DFT results

Calculations on Ga2AlAsP2 (C2221) with r²SCAN yield a volume per atom of 21 Å³/atom.
With PBEsol, we obtain for CaCu5-type LaCo5 (P6/mmm) a volume per atom of 14 Å³/atom. Measurements on it find a volume of 14.96 Å³/atom (diffraction).
Calculations on SnGe3Pb6 (I-4m2) with PBEsol yield a volume per atom of 35 Å³/atom.
Calculations on tetragonal EuAgTeF (P4/nmm, no. 129) with r²SCAN yield a volume per atom of 22 Å³/atom.
With r²SCAN, we obtain for monoclinic yttrium silver selenide YAgSe2 (C2/m, no. 12) (-1.5% isotropic strain within the (100) plane) a volume per atom of 26 Å³/atom.
Calculations on hexagonal Sn4Si2TeSe (P-6m2, no. 187) with LDA yield a volume per atom of 24 Å³/atom.
Calculations on rhombohedral ZnIn4P4Se (R3m, no. 160) (+1.6% isotropic strain within the (0001) plane) with HSE06 yield a volume per atom of 26 Å³/atom.
Calculations on hexagonal hafnium nickel germanide HfNi6Ge6 (P6/mmm, no. 191) (+1.5% isotropic strain within the (0001) plane) with PBEsol yield a volume per atom of 13 Å³/atom.
Calculations on TiPtSe2Te2 (P3m1) (+3% uniaxial strain along [1-100]) with rev-vdW-DF2 yield a volume per atom of 24 Å³/atom.
Calculations on monoclinic scandium copper carbide Sc2CuC2 (C2/m, no. 12) with PET-OMat-S (machine-learned potential) (remark: doubtful: it relaxed to a cell whose proportions differ from the given one's by over 8%) yield a volume per atom of 14 Å³/atom.
Calculations on tetragonal intermetallic MgPd6Ga (P4/mmm, no. 123) with HSE06 yield a volume per atom of 15 Å³/atom.
With GFN1-xTB (tight binding), we obtain for trigonal In3Al3P4As2 (P3m1, no. 156) (+2% isotropic strain within the (0001) plane) a volume per atom of 24 Å³/atom.